Calculated properties

HSE06 run on Ga2AlN2P (Imm2) finished: average volume per atom = 13.7 Å³/atom
HISS run on Sc2AsSb (P4/mmm) finished: average volume per atom = 22.9 Å³/atom
GGA-PBEsol run on Sr2Au3Al6 (P-62m) finished: average volume per atom = 21.0 Å³/atom
LDA run on CaRu2BSi2 (P4/mmm) finished: average volume per atom = 14.4 Å³/atom
PET-OMat-S+D3(BJ) (machine-learned potential) run on CdMg3S3Se (Amm2) finished: average volume per atom = 23.8 Å³/atom
EAM (force field) run on Cu2Ag7 (P-31m) finished: average volume per atom = 16.2 Å³/atom
MACE-MPA-0 (machine-learned potential) run on NbFeP (Pnma) finished: average volume per atom = 12.8 Å³/atom
MACE-MPA-0 (machine-learned potential) run on Rh3CuGa4 (I4/mmm) (remark: doubtful: it relaxed to a cell whose proportions differ from the given one's by over 8%) finished: average volume per atom = 13.9 Å³/atom
GGA-PBEsol run on AlCoNiCu (Pmmm) finished: average volume per atom = 11.1 Å³/atom
r²SCAN run on LaAu2ZnAl (I-4m2) finished: average volume per atom = 21.0 Å³/atom
r²SCAN run on Au6AgSn8 (R-3) finished: average volume per atom = 24.0 Å³/atom
r²SCAN run on paraelectric BaAl2O4 finished: average volume per atom = 14.9 Å³/atom [observed: volume = 14.88 Å³/atom (diffraction)]